First-principles data

revPBE gives TiCoPtAl in Pmmm (remark: without LO-TO splitting) a highest optical phonon frequency at Γ of 327 1/cm.

DFT-PBEsol gives InAlAsSb in Pmm2 (+3.6% [001] uniaxial strain, lateral dimensions fixed) (remark: without LO-TO splitting) a highest optical phonon frequency at Γ of 315 1/cm.

SevenNet-l3i5 (machine-learned potential) gives MgZn₃GeO₆ in R3m (remark: without LO-TO splitting) a highest optical phonon frequency at Γ of 582 1/cm.

DFT-r2SCAN predicts that BaSnN₃ in Pm-3m (pressurized to 3 GPa) (remark: without LO-TO splitting) has a highest optical phonon frequency at Γ of 677 1/cm.

PET-OMAD-S (machine-learned potential) predicts that TaV2RuCN3 in P3m1 (remark: without LO-TO splitting) has a highest optical phonon frequency at Γ of 703 1/cm.

PET-MAD-S 1.6 (machine-learned potential) gives Al₂PSb in P3m1 (remark: without LO-TO splitting) a highest optical phonon frequency at Γ of 404 1/cm.

GFN1-xTB (tight binding) gives SiGe in Pmna ([100]–[010] shear strain: +1.5%) (remark: without LO-TO splitting) a highest optical phonon frequency at Γ of 438 1/cm. Experiment gives Si0.5Ge0.5 (diamond-type random alloy, Fd-3m) a highest zone-centre phonon of 490 cm⁻¹ (film, 300 K, Raman scattering).

PET-OMat-S (machine-learned potential) gives corundum-type gallia ((0001) plane strained biaxially by -1%) (remark: without LO-TO splitting) a highest optical phonon frequency at Γ of 656 1/cm. Experiment gives Ga2O3 (corundum, R-3c) a highest zone-centre phonon of 686.7 cm⁻¹ (film, Raman scattering).

GFN1-xTB (tight binding) predicts that Ga6PAs5 in P3m1 (remark: without LO-TO splitting) has a highest optical phonon frequency at Γ of 316 1/cm.

PBE+D4 gives Se (selenium) in P3₁21 (pressurized to 1.5 GPa) (remark: without LO-TO splitting) a highest optical phonon frequency at Γ of 201 1/cm. As measured, Se (trigonal, P3121) at ambient pressure has a highest zone-centre phonon of 233 cm⁻¹ (vibrational spectroscopy).

PET-OMAD-S (machine-learned potential) predicts that Al₆P₅As in C222 (remark: without LO-TO splitting) has a highest optical phonon frequency at Γ of 438 1/cm.

PBE+D3(BJ) gives HfZr₃Se₈ in P-3m1 ((0001) plane strained biaxially by +0.8%) (remark: without LO-TO splitting) a highest optical phonon frequency at Γ of 251 1/cm.